Task: estimate the DFT (PBEsol) result for CuAsS2 (P-4m2) (on the lattice of CuAsSe2).
Answer: density of states within about 0.2 eV of the Fermi level 0.415 states/eV per atom and mean Fermi velocity 3.072 10⁵ m/s

Q: What does hybrid DFT (HSE06) give for MnS3Sr (P63mc)?
A: The largest spin moment on one atom is 3.384 μB.

Task: estimate the MEAM (force field) result for AlN (aluminum nitride) (F-43m) ([111] axis strained uniaxially by +1.5%).
Answer: energy relative to the unstrained cell 1.893 meV/atom and uniaxial stress, positive in tension 3.937 GPa

Task: estimate the DFT (r2SCAN) result for GeSiO4 (P21/c) (+2.25% uniaxial strain along [001]).
Answer: electron effective mass 0.37 electron masses

Q: What does SCAN give for LuScO3 (R3m) (+3% uniaxial strain along [0001], other dimensions held)?
A: The theoretical band gap is 3.5 eV.

Task: estimate the DFT (LDA) result for zinc-blende aluminium phosphide.
Answer: hole mass (harmonic mean over directions) 0.347 m_e

Task: estimate the DFT (r2SCAN) result for NiMn (P4/mmm) (+1.5% uniaxial strain along [001]).
Answer: largest spin moment on one atom 3.301 μB

Task: estimate the revPBE result for LiBiO3 (R-3c).
Answer: elastic constant C33 122.9 GPa and elastic constant C44 60.89 GPa

Q: What does PET-MAD-S 1.6 (machine-learned potential) give for Pb2SSe (R-3m) (-0.75% biaxial strain in the (0001) plane) (remark: without LO-TO splitting)?
A: The highest zone-center phonon is 189 cm⁻¹.

Task: estimate the WC result for Al3GaN4 (Cm) (Cm-ordered, unlike-pair fraction 46%) (remark: doubtful: it includes the strain energy of another functional's geometry).
Answer: energy relative to the Pm order -0.923 meV/atom

Task: estimate the DFT (PBE) result for NbSiC2 (P3m1) (-1.6% biaxial strain in the (0001) plane).
Answer: volume 12 Å³ per atom

Task: estimate the rev-vdW-DF2 result for Ge2I3SbSe2 (Cmcm).
Answer: density 5.604 g/cm³, mean distance to the nearest neighbour 2.846 Å, lattice constant a 4.204 Å, lattice constant b 13.66 Å, lattice constant c 16.63 Å and mean distance from the Se site to its 4 nearest neighbours 2.734 Å

Task: estimate the rSCAN result for Sr2NF (R-3m) (remark: doubtful).
Answer: hole mass (harmonic mean over directions) 3.027 m_e

Q: What does hybrid DFT (HSE06) give for AlTaO4 (aluminium tantalate) (Pc) (using the ScTaO4 cell parameters)?
A: The theoretical band gap is 4.5 eV.

Q: What does DFT (r2SCAN) give for MgNi4S8 (R-3m) (remark: doubtful)?
A: The density of states within about 0.4 eV of the Fermi level is 0.485 states/eV per atom.

Task: estimate the DFT (PBE) result for CoGeIrSi (P21) ([100] axis strained uniaxially by +1.5%).
Answer: lattice constant a 4.708 Å, lattice constant b 4.760 Å, lattice constant c 4.769 Å, density 10.94 g/cm³, mean distance to the nearest neighbour 2.339 Å and shortest distance from Ge to its first shell of neighbours 2.362 Å

Q: What does EAM (force field) give for CoCu2Pt3 (P3m1) (ε_biax = -4.5% in the (11-20) plane)?
A: The energy relative to the unstrained cell is 44.78 meV/atom and the mean in-plane stress, positive in tension is -12.03 GPa.

Q: What does vdW-DF-cx give for Sc2InGaS6 (R3)?
A: The electron effective mass is 1.13 electron masses.

Task: estimate the PBE+D3(BJ) result for NaLiH2 (P4/mmm).
Answer: lowest optical phonon at the zone centre (negative if imaginary) 132.6 cm⁻¹

Q: What does DFT (PBEsol) give for C3Nb4Ta2 (C2/m) (C2/m-ordered, unlike-pair fraction 44%)?
A: The volume is 14 Å³ per atom.

Task: estimate the PET-OMat-S (machine-learned potential) result for Ge3Pd4Si (Pm).
Answer: bulk modulus 127 GPa

Q: What does MS2 give for HfN4Zr3 (Cmmm)?
A: The density of states within about 0.2 eV of the Fermi level is 0.331 states/eV per atom.

When LaNbO4 (C2/c) is measured, the highest zone-centre phonon is 803 cm⁻¹ (at room temperature, by Raman spectroscopy, on a polycrystal).
Task: estimate the PET-MAD-S 1.6+D3(BJ) (machine-learned potential) result for tetragonal lanthanum niobate (ε_biax = +1.5% in the (001) plane) (remark: without LO-TO splitting).
Answer: highest zone-center phonon 754 cm⁻¹

Task: estimate the PET-MAD-S 1.6+D3(BJ) (machine-learned potential) result for Cd3S2Se (P3m1).
Answer: formation energy -0.8 eV per atom